First-principles data

When a neutral Se vacancy (site 2 of 3) in Mg2SSe (Cm) (36-atom cell, from the pure elements) is calculated with r2SCAN meta-GGA, the formation energy is 4.44 eV. We ran DFT-LDA on the (11-20) surface of Si2GeSn (P3m1) (4.1 Å film, hydrogen-capped) and found that its computed smallest direct gap is 2.941 eV. We ran DFT-LDA on GaTe (gallium telluride) (No. 140) and found that its volume is 25.8 Å³/atom. In experiments on GaTe (C2/m), the volume is 29.94 Å³/atom (diffraction). When the neutral point defect V_Mg in B2 MgAu (No. 221) (32-site supercell) is calculated with PW91 (remark: doubtful), the density of states within about 0.4 eV of the Fermi level is 0.300 states/eV per atom.